DFT results

- CuAu-ordered InGaP2 in P-4m2, +2% biaxial strain in the (001) plane, other dimensions held: DFT-PBE reciprocal of the direction-averaged inverse hole effective mass 0.146 m_e
- cubic copper in Fm$\bar{3}$m, No. 225, (001) plane strained biaxially by -0.8%: DFT-PBEsol phonon-limited basal-plane resistivity at room temperature 1.650 μΩ-cm, c-axis resistivity due to electron-phonon scattering at room temperature 1.645 μΩ-cm, λ$_{e}$-ph 0.117, electron mean free path at room temperature 40.77 nm; vs measured: unstrained Cu (Fm-3m): resistivity = 1.67 μΩ cm (293 K, bulk), electron–phonon coupling constant = 0.08 (femtosecond pump-probe reflectivity); unstrained Cu (fcc, Fm-3m): resistivity = 1.68 μΩ cm (273 K)
- WGeTi in I4mm: DFT-r2SCAN lowest optical phonon frequency at Γ (imaginary shown as negative) 173.7 cm⁻¹
- cubic zinc(II) selenide, (001) plane strained biaxially by -2.4%: rSCAN volume per atom 22 A^3/atom; vs measured: unstrained ZnSe (F-43m): volume = 22.55 Å³/atom (diffraction)
- reidite (ZrSiO4) in I41/a: DFT-PBEsol (remark: without LO-TO splitting) highest phonon wavenumber at q = 0 (without LO–TO splitting) 875 cm⁻¹; vs measured: highest zone-centre phonon = 887 cm⁻¹ (298 K, Raman)
- tetragonal ordered In$_{0.5}$Al$_{0.5}$P in P$\bar{4}$m2, No. 115, (100) plane strained biaxially by +1.6%: PBE+D3(BJ) volume per atom 23 A^3/atom
- T2-MgAl$_{2}$C$_{2}$: LAK volume per atom 11 A^3/atom; vs measured: volume = 11.49 Å³/atom (298 K, diffraction)
- rock-salt CaS in Fm-3m, at 4 GPa: DFT-PBEsol average electronic part of the relative permittivity 5.382, directionally averaged long-wavelength refractive index 2.320, n$_{e}$ − n$_{o}$ 0.000
- antiperovskite Sc3InB in Pm-3m: DFT (LDA) volume per atom 19 A^3/atom; vs measured: volume = 18.96 Å³/atom (diffraction)
- trigonal CaMg$_{2}$As$_{2}$ in P$\bar{3}$m1, No. 164: WC theoretical bandgap energy 1.2 eV
- trigonal YScGaN$_{3}$ in P3m1, No. 156: PBEsol on HSE06 bands+SOC orientation-averaged electron mobility at room temperature 305.0 cm² V⁻¹ s⁻¹, 300 K electron mobility parallel to the basal plane 305.2 cm² V⁻¹ s⁻¹, 300 K electron mobility along the crystallographic c-axis 304.5 cm² V⁻¹ s⁻¹, 300 K electron mobility averaged within the strain plane 305.2 cm² V⁻¹ s⁻¹, μ$_{n}$ (300 K, normal to strain plane) 304.5 cm² V⁻¹ s⁻¹, directionally averaged hole mobility at room temperature 149.6 cm² V⁻¹ s⁻¹
- delafossite cuprous aluminate in R$\bar{3}$m, No. 166: DFT-PBEsol G$_{Hill}$ 83.13 GPa, E$_{VRH}$ 216.8 GPa, elastic stiffness coefficient c$_{11}$ 303.0 GPa, elastic stiffness coefficient c$_{12}$ 78.32 GPa, elastic stiffness coefficient c$_{13}$ 96.77 GPa
- rhombohedral ordered Sc$_{0.5}$In$_{0.5}$N in R3m, No. 160: rSCAN reciprocal of the direction-averaged inverse hole effective mass 0.931 m_e
- trigonal Al$_{3}$AsSb$_{2}$ in P3m1, No. 156, +3% uniaxial strain parallel to [0001]: WC (remark: doubtful: the gap is so narrow that the bands may be inverted) electron effective mass 0.08 m_e
- rhombohedral Mg$_{2}$PI in R$\bar{3}$m, No. 166: GLLB-SC reciprocal of the direction-averaged inverse hole effective mass 0.444 m_e
- layered LiCoO2 in R-3m, -0.75% biaxial strain in the (0001) plane: RPBE (remark: without LO-TO splitting) highest phonon wavenumber at q = 0 (without LO–TO splitting) 567 cm⁻¹; vs measured: unstrained LiCoO2 (rhombohedral layered, R-3m): highest zone-centre phonon = 595 cm⁻¹ (Raman spectroscopy)